DFT results

Q: What does PBEsol give for HfMoN2 (P-6m2, No. 187)?
A: The ΔE_f is -1.13 eV per atom.

Task: estimate the rev-vdW-DF2 result for Cd2CuO2Cl2 (I4/mmm, No. 139).
Answer: near-Fermi-level density of states (DOS, window half-width ≈ 0.2 eV) 0.170 states/eV per atom

Task: estimate the PBEsol result for Ta2Cr3NbC6 (Pmmm, No. 47).
Answer: a-axis length 3.058 Å, b-axis lattice constant 4.289 Å, unit cell dimension c 9.172 Å, mass density 9.426 g/cm³, average nearest-neighbor distance 2.144 Å and minimum first-shell coordination distance d_min of Nb 2.144 Å

Q: What does PBE+D3(BJ) give for Al2NP (R3m, No. 160) (+1.12% [0001]/[1-100] shear strain)?
A: The E_strained − E_unstrained is 0.295 meV atom⁻¹ and the shear stress component is 0.563 GPa.

Q: What does PBEsol give for LaYTi2O6 (Pm, No. 6) (in the unit cell of LaYSc2O6)?
A: The net magnetization is 0.20 μB per atom.

Q: What does PBE+U give for KV4Co3O12 (R-3, No. 148)?
A: The max. atomic spin moment m_s is 2.670 μ_B.

Q: What does PBEsol give for TaMo3S6Se2 (Pm, No. 6) ((001)-plane biaxial strain: +2%)?
A: The near-Fermi-level density of states (DOS, window half-width ≈ 0.4 eV) is 0.245 states/eV per atom.

Task: estimate the LDA result for ordered Si0.75Ge0.25O2 (C2, No. 5) (remark: doubtful: it includes the strain energy of another functional's geometry).
Answer: ΔE_f -2.81 eV per atom

Q: What does PET-OMat-S (machine-learned potential) give for TaNb2N3 (P21/m, No. 11) (-2% [001] uniaxial strain)?
A: The volume is 10.9 A^3/atom.

Q: What does SevenNet-l3i5 (machine-learned potential) give for TiCrCN (R3m, No. 160) (remark: not the ground state; without LO-TO splitting)?
A: The maximum zone-center phonon frequency (no LO-TO splitting) is 647 cm-1.

Task: estimate the PBE result for TaNbP2 (Imm2).
Answer: volume 16.0 A^3/atom

Q: What does r²SCAN+D4 give for ordered Mg0.5Hg0.5S (P-4m2, No. 115)?
A: The average electron effective mass is 0.18 m₀.

Task: estimate the PBE result for CuAlCr4S8 (F-43m, No. 216) ((001)-plane biaxial strain: +1.5%).
Answer: softest optical mode frequency at q = 0 (negative if unstable) 115.0 cm-1

Q: What does PBEsol give for Nb2TiVO8 (Pmmm, No. 47)?
A: The a-axis length is 2.952 Å, the b-axis lattice constant is 6.640 Å, the unit cell dimension c is 6.697 Å, the mass density is 5.220 g/cm³, the average nearest-neighbor distance is 1.981 Å and the minimum first-shell coordination distance d_min of Ti is 1.980 Å.

Task: estimate the PBE+U result for Cs2LiVO4 (Cmc21, No. 36) ((001)-plane biaxial strain: -1%).
Answer: calculated band gap 4.24 eV
In the lab, unstrained Cs2LiVO4 (orthorhombic Cmc21) shows a band gap of 3.7 eV (powder, UV-vis-NIR diffuse reflectance).

Q: What does HSE06 give for YScGaN3 (P3m1, No. 156)?
A: The calculated minimum direct band gap is 2.956 eV.

Q: What does PBEsol give for Ti2NiAl5 (P2, No. 3) (at 8 GPa)?
A: The near-Fermi-level density of states (DOS, window half-width ≈ 0.2 eV) is 0.579 states/eV per atom.

Q: What does r2SCAN give for CsLiNb2S6 (R32, No. 155) (remark: doubtful: it includes the strain energy of another functional's geometry)?
A: The ΔE_f is -1.00 eV per atom.

Q: What does r2SCAN give for SnWO5 (Cc, No. 9)?
A: The volume is 12.0 A^3/atom.

Q: What does LDA give for calomel (HgCl) (in the unit cell of HgBr) (remark: without LO-TO splitting)?
A: The maximum zone-center phonon frequency (no LO-TO splitting) is 268 cm-1.
When unstrained HgCl (I4/mmm) is measured, the highest zone-centre phonon is 275 cm⁻¹ (Raman scattering).

Q: What does LDA give for Sn3Ge6Si (R3m) (+0.5% biaxial strain in the (0001) plane)?
A: The volume is 26.0 A^3/atom.

Task: estimate the PBE+D3(BJ) result for WSe3 (P4/ncc) (-2% biaxial strain in the (001) plane).
Answer: a-axis length 6.078 Å, unit cell dimension c 11.95 Å, mass density 6.330 g/cm³, average nearest-neighbor distance 2.343 Å, minimum first-shell coordination distance d_min of W 2.252 Å and longest W–X distance (X = first-shell neighbor) 2.435 Å

Q: What does PBEsol give for L10 TiGa (P4/mmm, No. 123) ((001)-plane biaxial strain: +0.8%)?
A: The volume is 15.2 A^3/atom.

Task: estimate the GFN1-xTB (tight binding) result for MnP-type NiSi (Pnma, No. 62) ((100)-plane biaxial strain: -0.5%) (remark: doubtful: it relaxed to a cell whose proportions differ from the given one's by over 8%).
Answer: E_strained − E_unstrained 0.128 meV atom⁻¹ and half-trace of the in-plane stress tensor (compression negative) -0.569 GPa